crystal & space group & case & method & remark & result & experiment \\
\hline
tetragonal Ni$_5$PdFeRe & P4/mmm & - & DFT-PBE & - & D(E) averaged from about 0.2 eV below to about 0.2 eV above E$_F$ 1.340 states/eV per atom; spin polarization around the Fermi energy -28.61 %; highest spin moment of any atom 3.202 μ_B & - \\
NbTaSTe3 & P3m1 & - & vdW-DF-cx & - & D(E) averaged from about 0.2 eV below to about 0.2 eV above E$_F$ 1.105 states/eV per atom & - \\
Re2S3Te & P3m1 & - & PBE+D3(BJ) & - & magnetic moment 0.1 μB/atom & - \\
CHfSiO6 & P1 & +3% biaxial strain in the (100) plane & DFT-PBEsol & doubtful & distance from carbon to the furthest atom in its first coordination sphere 1.530 Å & - \\
orthorhombic ordered Ta$_{0.75}$Nb$_{0.25}$C & Cmmm & - & r2SCAN+rVV10 & - & theoretical VBM–CBM gap 0.0 eV & - \\
monoclinic Ti$_4$CN$_3$ & C2/m & +0.8% [100] uniaxial strain & PET-OMat-S (machine-learned potential) & - & E$_{strain}$ 0.782 meV per atom; uniaxial stress σ (positive in tension) 3.208 GPa & - \\
ordered InCl$_{0.5}$Br$_{0.5}$ & - & sheet, isotropic in-plane strain of +1% & DFT-r2SCAN & doubtful & ionisation energy 5.3 eV & - \\
orthorhombic Ba$_2$SbNbO$_6$ & Amm2 & - & rSCAN & - & theoretical VBM–CBM gap 0.0 eV & - \\
tetragonal Al$_2$Pt & I4/mmm & (001)-plane biaxial strain: -1% & DFT-PBE & - & D(E) averaged from about 0.2 eV below to about 0.2 eV above E$_F$ 0.236 states/eV per atom; average electron speed at the Fermi level 9.647 10⁵ m/s; E$_{strain}$ 2.746 meV per atom; direction-averaged in-plane stress σ$_{ip}$ (positive for tension) -2.918 GPa & - \\
Hf2TiS6 & C2/m & +2% biaxial strain in the (001) plane & DFT (LDA) & - & average electron effective mass 0.81 mₑ & - \\
marcasite RuP$_2$ & - & - & DFT-r2SCAN & doubtful & hole conductivity effective mass (directional harmonic mean) 0.327 mₑ & - \\
WO$_2$ & - & sheet & DFT-PBEsol & - & unit-cell parameter a 2.808 Å; average nearest-neighbour interatomic distance 2.033 Å; out-of-plane distance between the outermost atoms 2.455 Å & - \\
B20 CoSi & P213 & -0.5% biaxial strain in the (001) plane & DFT-PBE & - & density ρ 6.692 g/cm^3; average nearest-neighbour interatomic distance 2.312 Å; shortest bond length from Co to its first coordination sphere 2.312 Å; distance from cobalt to the furthest atom in its first coordination sphere 2.727 Å; ε$_⊥$ (normal to the (001) plane) 0.404 % & unstrained CoSi (P213): density = 6.57 g/cm³ \\
orthorhombic InBa$_2$SbSe$_5$ & Cmc2$_1$ & (001)-plane biaxial strain: -3% & DFT (LDA) & - & unit-cell parameter a 4.130 Å; unit cell dimension b 18.19 Å; lattice parameter c 13.36 Å; density ρ 5.998 g/cm^3; average nearest-neighbour interatomic distance 2.747 Å; shortest bond length from Ba to its first coordination sphere 3.163 Å & InBa2SbSe5 (Cmc21): a = 4.305, b = 18.968, c = 13.034 Å (153 K, diffraction, on the paper's own axes); unstrained InBa2SbSe5 (orthorhombic): density = 5.65 g/cm³ (153 K, calculated from X-ray cell) \\
orthorhombic AlGa$_2$In$_2$Sb$_5$ & Imm2 & (001)-plane biaxial strain: +1.5% & DFT-PBE & - & theoretical VBM–CBM gap 0.0 eV & - \\
rhombohedral TaTe$_2$ & R$\bar{3}$m & - & r2SCAN+rVV10 & - & mean atomic volume 28 A^3/atom & TaTe2 (C2/m): volume = 26.32 Å³/atom (diffraction) \\
cubic Hf$_2$LaKO$_6$ & Fm$\bar{3}$m & - & HSEsol & - & theoretical E$_g$^dir 4.499 eV & - \\
Nb & - & - & PET-OMat-S (machine-learned potential) & - & relative energy E$_{rel}$ (reference: P6/mmm structure) -214.1 meV per atom & - \\
rhombohedral V$_3$MnAg$_2$O$_8$ & R3m & - & LAK & not the ground state & highest spin moment of any atom 4.409 μ_B & - \\
GaN & - & - & GFN1-xTB (tight binding) & without LO-TO splitting & highest-frequency Γ mode without LO–TO splitting 462 cm⁻¹ & highest zone-centre phonon = 692 cm⁻¹ (300 K, inelastic x-ray scattering) \\
trigonal AlInBN$_3$ & P3m1 & in the unit cell of GaAlBN$_3$ & DFT-r2SCAN & - & average nearest-neighbour interatomic distance 1.688 Å; average nearest-neighbor distance at the 4-coordinate In site 2.002 Å & - \\
Bi4SeTe5 & - & sheet & HSE06@PBE & - & electron affinity 4.3 eV & - \\
trigonal AlIn$_5$N$_6$ & P3m1 & - & GFN1-xTB (tight binding) & - & single-crystal elastic constant C44 23.98 GPa; Poisson's ratio (Voigt–Reuss–Hill average) 0.335; theoretical Vickers hardness (H$_v$, empirical model) 4.433 GPa; v$_L$ (polycrystal) 4.541 km/s; shear sound speed (polycrystalline) 2.264 km/s; θ$_D$ from elastic constants 296.8 K & - \\
LaI3 & P63/m & - & DFT-PBE & - & density ρ 5.202 g/cm^3; average nearest-neighbour interatomic distance 3.294 Å; unit-cell parameter a 9.120 Å; lattice parameter c 4.605 Å; average nearest-neighbor distance at the 11-coordinate I site 3.833 Å & LaI3 (orthorhombic, Cmcm): density = 5.6 g/cm³ (298 K) \\